We ran MEAM (force field) on the (001) surface of cubic aluminum nitride (AlN) (Fm-3m, cubic) (film 12.2 angstroms in thickness) and found that its E_surf is 1.58 J m⁻².
When tetragonal WSi2 (I4/mmm) is calculated with PBEsol, the formation energy from the elements is -0.45 eV atom⁻¹. Experimentally, WSi2 (I4/mmm) has a formation enthalpy of -92.9 kJ/mol (tetragonal).
We ran PBE+D3(BJ) on a sheet of WSTe (R3m) (1 layer) and found that its energy of cleavage is 0.70 J m⁻².
When a neutral O interstitial in Ti2AlN (P63/mmc) (32-atom cell) is calculated with PBEsol, the largest displacement of a host atom is 0.359 Å.
We ran PBEsol on a neutral interstitial hydrogen atom in rock-salt yttrium arsenide (32-atom simulation cell, Y-rich chemical potentials) and found that its formation enthalpy is 0.67 eV.
When a rhombohedral Sr2OS(11-20) slab (R-3m, rhombohedral) (film 4.0 angstroms in thickness) is calculated with PBE, the calculated band-gap energy is 2.33 eV.
When a neutral oxygen self-interstitial in monoclinic strontium tungstate (SrWO4) (C2/c, monoclinic) (cell size N_atoms = 24) is calculated with r2SCAN, the largest displacement of a host atom is 0.618 Å.
When rhombohedral BiSbSeTe2 (R3m, rhombohedral) is calculated with PBE+D3(BJ), the volume per atom is 30.7 Å^3/atom.
We ran PBEsol on cubic CsO4Cl (F-43m) and found that its volume per atom is 19.8 Å^3/atom. Measurements on it find a volume of 21.01 Å³/atom (diffraction).
We ran PBEsol on Sc2InGaO6 (P-3m1) and found that its elastic modulus C13 is 85.68 GPa, its elastic modulus C33 is 264.7 GPa, its elastic modulus C44 is 63.40 GPa, its VRH Poisson's ratio is 0.379, its v_L (polycrystal) is 6.700 km s⁻¹ and its transverse acoustic velocity v_T in polycrystalline form is 2.958 km s⁻¹.
We ran PBE on a rhombohedral Sc2CSe(11-20) slab (R3m, rhombohedral) (film 11.4 angstroms in thickness) and found that its E_surf is 0.10 J m⁻².
We ran PBEsol on Ga4AlAs5 (I-4) and found that its calculated band-gap energy is 0.69 eV. Experimentally, Al0.2Ga0.8As (alloy, F-43m) has a band gap of 1.7 eV (film, host layers of quantum well solar cell).
When a (010) film of LaYO3 (about 8 Å thick (on the ordered crystal's own axes)) is calculated with r2SCAN, the E_vac − E_VBM is 4.40 eV.
We ran MEAM (force field) on a hexagonal close-packed palladium(0001) slab (film 6.8 angstroms in thickness) and found that its E_surf is 1.38 J m⁻². Experiment gives Pd (fcc, Fm-3m) a mean surface energy of 2.1 J/m².
When WCuAl4 (Cmme) is calculated with PET-MAD-S 1.6 (machine-learned potential), the formation energy from the elements is 0.05 eV atom⁻¹.
We ran PBE on tetragonal AlInN2 (P4/mmm, tetragonal) and found that its AlN–InN mixing energy (Fm-3m endmembers as reference) is 296.5 meV atom⁻¹.
We ran PBE on a β-germanium nitride(0001) slab (film 6.2 angstroms in thickness) and found that its calculated minimum direct energy gap is 1.125 eV.
When orthorhombic titanium monoselenide (TiSe) (Pnma, orthorhombic) is calculated with SevenNet-0 (machine-learned potential), the volume per atom is 17.6 Å^3/atom. Measurements on it find a volume of 17.56 Å³/atom (diffraction).
We ran PBE on alpha-Ga4GeO8 (C2/m) and found that its unit-cell edge length a is 12.43 Å, its b is 3.049 Å and its lattice constant c is 9.532 Å. As measured, it has a = 12.169, b = 3.005, c = 9.414 Å (diffraction, on the paper's own axes).
We ran PBE+D3(BJ) on a two-dimensional (2D) nanosheet of monoclinic Sn2GeSe6 (C2/m, monoclinic) (1L) and found that its average nearest-neighbour interatomic distance is 2.645 Å, its thickness d from the bottommost to the topmost atom is 3.251 Å, its unit-cell edge length a is 3.755 Å and its b is 19.49 Å.
We ran BLYP on niobium on the zirconium site (next to 3 Ge and 4 Si) in monoclinic Zr2SiGe (P2_1/m, monoclinic) (dopant: Nb, 6.25%) and found that its density of states within about 0.4 eV of the Fermi energy is 0.341 states/eV per atom.
When the (0001) surface of Ba3GaN3 (P63/m) (11.4 Å film) is calculated with vdW-DF-C09, the E_vac − E_VBM is 2.33 eV.
When a neutral mercury vacancy defect in monoclinic mercurous sulfate (Hg2SO4) (P2/c, monoclinic) (28-atom host supercell, chemical potentials taken from the elemental phases) is calculated with rev-vdW-DF2, the formation enthalpy is 2.16 eV.
When an orthorhombic K2Au3(100) slab (Immm, orthorhombic) (film 4.8 angstroms in thickness) is calculated with PBEsol, the E_surf is 0.49 J m⁻².